- MnLiC2O6 in R32: PBE DOS within ~0.2 eV of EF 0.481 states/eV per atom, near-EF spin polarization 100 %, largest local magnetic moment (spin contribution) 3.849 μ_B
- SnNbSr2O6 in P4/mmm: LAK DOS within ~0.2 eV of EF 0.347 states/eV per atom
- Mo3ReSSe7 in P3m1: GFN1-xTB (tight binding) (remark: doubtful: it relaxed to a cell whose proportions differ from the given one's by over 8%) DOS within ~0.4 eV of EF 0.285 states/eV per atom
- Ti3B2Si in P6_3/mmc, (0001) plane strained biaxially by -1.6%: PBE DOS within ~0.4 eV of EF 0.558 states/eV per atom, energy difference ΔE with respect to the unstrained lattice 5.980 meV/atom, mean in-plane stress (negative in compression) -4.110 GPa
- ScTlSSe in R3m: PBEsol heat of formation -1.33 eV per atom
- LFP (LiFePO4) in I-4, (101)-layered antiferromagnetic order: PBE largest local magnetic moment (spin contribution) 3.513 μ_B, total energy with respect to the ferromagnetically initialised solution -3.58 meV per Fe atom; vs measured: LiFePO4 (olivine, orthorhombic, Pnma): ordered moment = 4.09 μB (for Fe, quoted from earlier work)
- Al2Ti in Cmmm, (001) plane strained biaxially by -0.75%: PBEsol a 3.873 Å, b-axis lattice constant 11.96 Å, c lattice constant 3.992 Å, D_calc 3.657 g cm⁻³, ⟨dNN⟩ 2.697 Å, shortest bond length from Ti to its first coordination sphere 2.695 Å; vs measured: Al2Ti (Cmmm): a = 3.959, b = 12.094, c = 4.032 Å (diffraction, on the paper's own axes); unstrained Al2Ti (I41/amd): density = 3.512 g/cm³ (X-ray density)
- Hf2SrBaO6 in P4/mmm, uniaxial [110] strain of +2.4%: PBEsol volume 14.2 Å³ per atom
- Ni2Pt3Fe5 in P4/mmm, (100) plane strained biaxially by -3%: EAM (force field) volume 11.9 Å³ per atom
- MgSiO3 in R32: PBEsol volume 8.7 Å³ per atom; vs measured: MgSiO3 (Pbca): volume = 10.42 Å³/atom (diffraction)
- CaMg2As2 in P-3m1, +1.6% biaxial strain in the (0001) plane: PBE energy difference ΔE with respect to the unstrained lattice 4.315 meV/atom, mean in-plane stress (negative in compression) 1.792 GPa
- CdSn3O4 in P4mm: PBE+rVV10L theoretical band gap 0.57 eV
- LiTaO3 in P4/mbm: PET-OMAD-S+D3(BJ) (machine-learned potential) volume 11.1 Å³ per atom; vs measured: LiTaO3 (R3c): volume = 10.56 Å³/atom (diffraction)
- Bi2K in Fd-3m, (001) plane strained biaxially by +3.6%: PBE+D3(BJ) (remark: doubtful: the k-mesh, or the interpolation on it, may be too coarse) energy difference ΔE with respect to the unstrained lattice 5.251 meV/atom, mean in-plane stress (negative in compression) 1.061 GPa
- CdNiPt2 in C2/m: revTPSS volume 14.7 Å³ per atom
- TaTiSiGe in Pmmm, (001) in-plane biaxial strain of +2%, no out-of-plane cell relaxation: MACE-MPA-0 (machine-learned potential) energy difference ΔE with respect to the unstrained lattice 12.32 meV/atom, mean in-plane stress (negative in compression) 5.917 GPa